{"formula": "SrCaMgSe3 (strontium calcium magnesium selenide)", "sg": "#15", "xc": "CAM-B3LYP", "remark": "without LO-TO splitting", "highest zone-center phonon frequency [cm⁻¹]": 250}
{"formula": "MoGeSi", "sg": "#12", "xc": "OFR2", "remark": "doubtful: it includes the strain energy of another functional's geometry", "formation energy [eV per atom]": -0.26}
{"formula": "monoclinic NiP2", "sg": "#15", "xc": "r2SCAN", "bulk modulus [GPa]": 121}
{"formula": "V3ZrS5Te3", "sg": "P3m1", "xc": "rVV10", "formation energy [eV per atom]": -0.83}
{"formula": "YGeTe", "sg": "#129", "xc": "PET-MAD-S 1.6 (machine-learned potential)", "shear modulus (Hill average) [GPa]": 36.55, "Young's modulus (Hill average) [GPa]": 90.33, "elastic constant C11 [GPa]": 109.3, "elastic constant C12 [GPa]": 38.74, "elastic constant C13 [GPa]": 36.67, "elastic constant C33 [GPa]": 77.42}
{"formula": "Ga2NAs", "sg": "#160", "xc": "PBEsol", "resistivity at 300 K [μΩ cm]": 46.2}
{"formula": "TiP-type MoC", "case": "in the MoN lattice", "xc": "HSE06", "remark": "without LO-TO splitting", "highest zone-center phonon frequency [cm⁻¹]": 767}
{"formula": "Zn3CdSe2Te2", "sg": "#8", "xc": "PET-MAD-S 1.6+D3(BJ) (machine-learned potential)", "bulk modulus [GPa]": 52}
{"formula": "HgZrF6 (mercury zirconium fluoride)", "sg": "#148", "xc": "r2SCANh+SOC", "calculated band gap [eV]": 5.44}
{"formula": "AgBS2", "sg": "#122", "xc": "PBEsol", "lowest optical phonon at the zone centre (negative if imaginary) [cm⁻¹]": 40.45, "mean electronic relative permittivity": 8.063, "long-wavelength refractive index (mean over directions)": 2.840}
{"formula": "In2Na2Se3Te", "sg": "#5", "xc": "DD-PBE0", "calculated band gap [eV]": 2.62}
{"formula": "Fe7Ga intermetallic", "sg": "#139", "case": "+3% biaxial strain parallel to (110), zero out-of-plane strain", "xc": "PBEsol", "density of states within about 0.2 eV of the Fermi level [states/eV per atom]": 0.783, "spin polarisation near the Fermi level [%]": -12.84, "largest spin moment on one atom [μB]": 2.422, "energy relative to the unstrained cell [meV/atom]": 20.92, "mean in-plane stress, positive in tension [GPa]": 10.05}
{"formula": "La3GaC (lanthanum gallium carbide)", "sg": "#221", "xc": "PET-OMat-S (machine-learned potential)", "volume [Å³ per atom]": 27.7}
{"formula": "BaCaSe2 (barium calcium selenide)", "sg": "#194", "case": "in the BaCaS2 lattice", "xc": "LDA", "lowest optical phonon at the zone centre (negative if imaginary) [cm⁻¹]": 70.90}
{"formula": "Sc6CoRu3Ni2 intermetallic", "sg": "#107", "xc": "SevenNet-l3i5 (machine-learned potential)", "formation energy [eV per atom]": -0.56}
{"formula": "NaAg2GaCl6 (sodium silver gallium chloride)", "sg": "#146", "xc": "HSE06", "formation energy [eV per atom]": -1.09}
{"formula": "Zn2MgSe2Te", "sg": "#8", "xc": "GW (G0W0@PBEsol)", "calculated band gap [eV]": 2.47}
{"formula": "Sc2Ag2CdMgTe6", "sg": "#1", "xc": "PBEsol", "remark": "doubtful", "mean electronic relative permittivity": 8.284, "long-wavelength refractive index (mean over directions)": 2.878}
{"formula": "hexagonal La2O3", "sg": "#164", "experimental value": "La2O3 (Ia-3): volume = 18.62 Å³/atom (diffraction)", "xc": "HISS", "volume [Å³ per atom]": 16.3}
{"formula": "InAlN2 (indium aluminum nitride)", "sg": "#156", "case": "[1-100] axis strained uniaxially by -0.8%", "xc": "r2SCAN", "mean transverse strain [%]": 0.209}
{"formula": "InAl3P2As2", "sg": "#25", "xc": "r2SCANh", "calculated band gap [eV]": 2.12}
{"formula": "Cd3Zn2Se4Te", "sg": "Cm", "case": "at 4 GPa", "xc": "PBEsol", "volume [Å³ per atom]": 25.1}
{"formula": "4H-SiC", "sg": "#186", "case": "(10-10)-plane biaxial strain: -1%", "xc": "PET-MAD-S 1.6 (machine-learned potential)", "energy relative to the unstrained cell [meV/atom]": 3.451, "mean in-plane stress, positive in tension [GPa]": -5.317}
{"formula": "Y4In3GaSe2 (yttrium indium gallium selenide)", "sg": "#6", "case": "[010] axis strained uniaxially by +0.8%", "xc": "PBEsol", "lowest optical phonon at the zone centre (negative if imaginary) [cm⁻¹]": 50.76}